Simulation summary

mBEEF gives Mg4Pt2GaPb (P-6m2) a density of states within about 0.2 eV of the Fermi level of 0.199 states/eV per atom.

PBEsol+DMFT predicts that Mg4Mn3S6Se (R3m) (in the unit cell of Mg4Hg3S6Se) has a largest lasting moment of a d shell in the paramagnet of 4.830 μB and a largest instantaneous moment of a d shell of 4.847 μB.

PBEsol predicts that V2ZrCo3 (P4/mmm) (remark: without LO-TO splitting) has a highest zone-center phonon frequency of 277 cm-1.

BLYP gives Cu7AuIn (Imm2) (remark: doubtful: it includes the strain energy of another functional's geometry) a formation energy of 0.08 eV/atom.

r2SCAN gives Ta3Nb2Fe (Cmmm) (spins alternating (110) planes) a density of 12.85 g/cm³ and a mean distance to the nearest neighbour of 2.758 Å.

PET-MAD-S 1.6 (machine-learned potential) gives Na2FeC5N6H4O3 (Pnnm) (-3% biaxial strain parallel to (001)) a volume of 12.7 Å³/atom. Experiment gives unstrained Na2FeC5N6H4O3 (Pnnm) a volume of 13.47 Å³/atom (100 K, diffraction).

PBEsol predicts that Lu2ZnNi2 (Immm) has a volume of 16.8 Å³/atom.

rVV10 predicts that ordered MoReS2.5Te0.5Se (Pm) has a density of states within about 0.4 eV of the Fermi level of 0.471 states/eV per atom.

PBEsol predicts that Cu2ZnSi2 (C2/m) (+1% biaxial strain parallel to (001)) (remark: doubtful) has an energy relative to the unstrained cell of 0.794 meV/atom.

PET-OMAD-S (machine-learned potential) gives Ta3Pd2 (I4/mmm) a shear modulus (Hill average) of 58.19 GPa, a Young's modulus (Hill average) of 159.1 GPa, an elastic constant C11 of 247.7 GPa, an elastic constant C12 of 212.3 GPa, an elastic constant C13 of 152.1 GPa and an elastic constant C33 of 269.2 GPa.

r2SCAN predicts that MgHf3Ir2NiIn2 (Amm2) has a density of states within about 0.2 eV of the Fermi level of 0.532 states/eV per atom, a shear modulus (Hill average) of 59.10 GPa, a Young's modulus (Hill average) of 156.6 GPa, a Poisson's ratio (Hill average) of 0.325, a longitudinal speed of sound in a polycrystal of 4.240 km/s and a transverse speed of sound in a polycrystal of 2.158 km/s.

r2SCAN gives cubic Laves phase PuNi2 a formation energy of -0.30 eV/atom.

TASK predicts that SrTaNO2 (Pmc2_1) (under uniaxial strain of +2% in the [010] direction) has a theoretical smallest direct gap of 2.231 eV. Experimentally, unstrained SrTaNO2 (tetragonal perovskite, I4/mcm) has a band gap of 2.1 eV (powder, diffuse reflectance).

HSE06 gives MgB4 (Pnma) a theoretical smallest direct gap of 1.155 eV and a hole mass (harmonic mean over directions) of 0.274 m_e.

r2SCAN predicts that TaCo2 (Fd-3m) (-1.5% biaxial strain in the (001) plane) (remark: doubtful) has an energy relative to the unstrained cell of 6.070 meV/atom and a mean in-plane stress, positive in tension of -5.052 GPa.

r2SCAN predicts that In4PbGe3Te4 (Pm) (remark: doubtful: it includes the strain energy of another functional's geometry) has a formation energy of -0.26 eV/atom.